Computed values

YNi₂Si₂ (space group I4/mmm, no. 139) by BEEF-vdW -> computed bandgap energy 0.00 eV
RhPt₂Al₄ (space group R3̄m, no. 166) by GGA-PBEsol -> computed bandgap energy 0.00 eV
MgSc₂GeO₆ (space group P3̄m1, no. 164), (0001) plane strained biaxially by +1.6% by GAM -> computed bandgap energy 0.00 eV
CaNiGa₆ (space group P4/mmm, no. 123), constrained to the CaAuGa₆ lattice by BLYP -> computed bandgap energy 0.00 eV
Ni₂In₃ (space group P3̄m1, no. 164), +1.6% [112̄0] uniaxial strain by M06-SX -> computed bandgap energy 0.00 eV
CdTaN₂ (space group P4/mmm, no. 123) by AM05+SOC -> computed bandgap energy 0.00 eV
GeHfO₄ (space group Cmmm, no. 65) by vdW-DF -> computed bandgap energy 1.25 eV
SiC₂As₄ (space group Pn3̄m, no. 224) by HSE -> computed bandgap energy 0.00 eV
orthorhombic OsB2 (space group Pmmn), -2% biaxial strain in the (001) plane by rMS-RPBEl -> computed bandgap energy 0.00 eV [experiment: unstrained OsB2 (orthorhombic, Pmmn): band gap 0 eV (metallic, no gap)]
Nb₂FePtSn₂ (space group I4̄2d, no. 122), (100) plane strained biaxially by +3% by DFT-LDA -> computed bandgap energy 0.53 eV
zinc-blende boron monophosphide, -2% [110] uniaxial strain by HLE17 -> computed bandgap energy 1.94 eV [experiment: unstrained BP (adamantine, F-43m): band gap 2.0 eV (300 K)]
BeCN₂ (space group I4̄m2, no. 119), (001) plane strained biaxially by +1.5% by TM -> computed bandgap energy 3.83 eV
Ca4S3Se (space group P4/mmm), at 1 GPa by HISS -> computed bandgap energy 3.67 eV
Ta₂Cr₃Mn (space group R3̄m, no. 166) by HSE -> computed bandgap energy 0.00 eV
K₄NiP₂S₈ (space group P1̄, no. 2) by DFT-LDA -> computed bandgap energy 1.12 eV
lanthanum orthoarsenate (LaAsO₄) (space group I4₁/a, no. 88) by HSE -> computed bandgap energy 6.28 eV
MgLa2YN (space group P4/mmm) by HSE -> computed bandgap energy 0.00 eV
VMoGe₄ (space group Cmmm, no. 65) by HSE -> computed bandgap energy 0.00 eV
Zn₃S₂Te (space group I4̄m2, no. 119), -1.5% [001] uniaxial strain by GGA-PBEsol -> computed bandgap energy 1.18 eV
ordered CaHf₀.₅Zr₀.₅Sb₀.₅P₁.₅ (space group Pm, no. 6), 1 GPa by HSE -> computed bandgap energy 0.00 eV
BeZnGe₂As₄ (space group I4̄, no. 82) by GGA-PBEsol -> computed bandgap energy 0.54 eV
AuSiP₂ (space group P4̄m2, no. 115) by HISS -> computed bandgap energy 0.00 eV
MnCo₃Ga₄ (space group P4/mmm, no. 123), +3% strain along the [001] axis, no transverse cell relaxation by HISS -> computed bandgap energy 0.00 eV
ordered InP₀.₆As₀.₂Sb₀.₂ (space group Cm, no. 8), (001) plane strained biaxially by +1.5% by HSE -> computed bandgap energy 0.56 eV
Cd₄Co (space group I4/m, no. 87), (001) plane strained biaxially by +0.75% by PBEsol+DMFT -> computed bandgap energy 0.00 eV
Hf₄GaGe (space group I422, no. 97) by GGA-PBEsol -> computed bandgap energy 0.00 eV
In2Al2PAs3 (space group P3m1) by TASK -> computed bandgap energy 1.72 eV
BaHBr₂ (space group P2/m, no. 10) by HSE -> computed bandgap energy 5.79 eV
MgCdZnS₃ (space group P3m1, no. 156), -3.6% biaxial strain in (0001), no Poisson relaxation by MS2 -> computed bandgap energy 2.23 eV
Nb₂IrPt₅ (space group I4/mmm, no. 139), -3% [100] uniaxial strain by HSE12s -> computed bandgap energy 0.00 eV
ordered Al₀.₇₅In₀.₂₅P₀.₅Sb₀.₅ (space group Cm, no. 8) by HISS -> computed bandgap energy 1.36 eV
Ba₂YO₃F (space group P4/nmm, no. 129) by HSEsol -> computed bandgap energy 4.87 eV